DFT results

Compound; Symmetry; System; experiment; Method; Calculated band-gap energy [eV]
Ta10W; C2/m; (100) surface, 17.5 Å film; -; HSE12s; 0.00
HgZnSe2; I-42d; -; -; r²SCAN; 0.44
La6CSb2; -; thin (111)-oriented layer, about 12 Å thick (on the ordered crystal's own axes); -; PBEsol; 0.00
PrSF; P4/nmm; -; optical gap 2.6 eV (tetragonal, PbFCl type, diffuse reflectance); HSEsol; 1.89
RuNi2Cu2; R-3m; (11-20) surface, 8.9 Å film; -; PBEsol; 0.00
Rh(001); -; 13.2 Å film; bulk Rh (Fm-3m): band gap 0 eV (a metal, no gap); PBEsol; 0.00
Y6AlTe2; P-62m; -; -; HSE06; 0.00
Ga2TeS; P6_3mc; ultrathin sheet, 2 layers; -; evGW0@r²SCAN; 1.84
LaYAgZn; F-43m; -; -; HSE06; 0.00
Si; -; -; band gap 1.1 eV (diamond cubic); LAK; 1.17
K2MgGeSe4; -; thin (100)-oriented layer, about 12 Å thick (on the ordered crystal's own axes); -; vdW-DF; 2.16
ZrSe2; P-6m2; ultrathin sheet, 3 layers; ZrSe2 (P-3m1): band gap 1.1 eV (film, doped, 1 layer, 300 K, ARPES); HSE03; 0.39